First-principles data

rock-salt MnO [Fm-3m]; r2SCANh (remark: in its own antiferromagnetic order); net magnetic moment μ 0.00 μ_B/atom
K2EuGeSe5 [P21/c]; RPBE (remark: it relaxed far from the starting structure); net magnetic moment μ 0.78 μ_B/atom
GdAs [Fm-3m]; RPBE; net magnetic moment μ 3.50 μ_B/atom
CdI2-type CoI2; r2SCANh (remark: in its own antiferromagnetic order); net magnetic moment μ 0.00 μ_B/atom
cubic LaH2; rev-vdW-DF2; net magnetic moment μ 0.00 μ_B/atom
γ-TiAl [P4/mmm]; HSEsol (remark: in its own antiferromagnetic order); net magnetic moment μ 0.00 μ_B/atom
AuBe5-type ZrNi5 [F-43m]; RPBE; net magnetic moment μ 0.13 μ_B/atom
Li3NiCoMnO6 [C2]; PBE+D3 (remark: in its own antiferromagnetic order); net magnetic moment μ 0.00 μ_B/atom
HoIr [Pm-3m]; optB86b-vdW (remark: 4f moments left out); net magnetic moment μ 0.00 μ_B/atom
AlB2-type MnB2 [P6/mmm]; HSE06+D3 (remark: in its own antiferromagnetic order); net magnetic moment μ 0.00 μ_B/atom; vs measured: saturation moment per atom 0.0633 μB (AlB2 type)
MnSiO3 clinopyroxene; MS2 (remark: in its own antiferromagnetic order); net magnetic moment μ 0.00 μ_B/atom
L12-ordered Fe3Pt; optB86b-vdW; net magnetic moment μ 2.10 μ_B/atom; vs measured: saturation moment per atom 2.15 μB
brownmillerite Ca2Fe2O5; BLYP (remark: in its own antiferromagnetic order); net magnetic moment μ 0.00 μ_B/atom
elpasolite Cs2NaFeCl6; HSE06+D3 (remark: in its own antiferromagnetic order); net magnetic moment μ 0.00 μ_B/atom
Cr2SiO4 [Fddd]; PBE+D3 (remark: D3 may have made this false; in its own antiferromagnetic order); net magnetic moment μ 0.00 μ_B/atom
WTe2 [Pmn21]; hybrid DFT (HSE06); net magnetic moment μ 0.00 μ_B/atom